Formula  Symmetry  Case  Theory  Remark  Calculated band gap [eV]  expt.
Sr₂ZrPdO₆  P4/mmm, No. 123  P4/mmm order with 67% unlike pairs  mBEEF  -  0.00  -
KH₂PO₃S  Cm, No. 8  +3% biaxial strain in the (001) plane, other dimensions held  HSE06@PBE  -  5.75  -
Fe₂In  P3̄m1, No. 164  on the lattice of Fe2Al  DFT (PBEsol)  -  0.00  -
Cs₈SeSTe₂  P2/m, No. 10  -  SCAN+rVV10  -  1.96  -
Hg2Zn3S2Se3  Imm2  -  hybrid DFT (HSE06)  -  1.02  -
AgAlO2  P63/mmc  +2.4% biaxial strain in the (11-20) plane  hybrid DFT (HSE06)  -  2.62  unstrained AgAlO2 (Pna21): band gap 2.95 eV (powder)
LaAuSe2  Pc  on the lattice of LaAuS2  optPBE-vdW  doubtful: a control may not isolate what it is meant to, or may not be quite as described  1.45  -
MgLa₂CoC  P4/mmm, No. 123  -  hybrid DFT (HSE06)  -  0.00  -
Ti₆Ga₂N  Fm3̄m, No. 225  -  optB88-vdW  -  0.00  -
Sn4Se3SC4N4F4  Pm  +1.5% biaxial strain in the (001) plane  B3PW91  -  3.69  -
Tl₄MnSnF₁₂  R3̄m, No. 166  -  optB88-vdW  -  2.12  -
AgCu₃Al₆  P3m1, No. 156  -  mBEEF  -  0.00  -